First-principles data

Compound & Symmetry & System & Functional & V/N [A^3/atom] & measured \\
\hline
orthorhombic W4C3 & Cmmm & - & r2SCAN+SOC & 11 & - \\
cubic LiTiRhSi & F-43m & - & r2SCAN & 13 & - \\
monoclinic BaCaNi & P21/m & +2% uniaxial strain parallel to [100] & GAM & 36 & - \\
BaCaBeSb2 & Cmc21 & at 1.5 GPa & r2SCANh+SOC & 29 & - \\
rhombohedral HgZnSe2 & R3m & - & MS-B86bl & 27 & - \\
monoclinic Mg2HfTiN4 & P2/m & - & LDA & 10 & - \\
Pd5Sn & C2/m & - & HSE06 & 16 & - \\
orthorhombic V2W & Fmmm & - & SevenNet-0 (machine-learned potential) & 14 & - \\
cubic MnCoTe & F-43m & +3% uniaxial strain parallel to [111] & r2SCAN & 17 & - \\
trigonal InAl5As3Sb3 & P3m1 & - & HSE06 & 27 & - \\
TlSe-type KInS2 & I4/mcm & - & AM05 & 26 & KInS2 (C2/c): volume 27.91 Å³/atom (diffraction) \\
rhombohedral Pb5Se4Te & R-3m & +2% (0001) biaxial strain & GFN1-xTB (tight binding) & 27 & - \\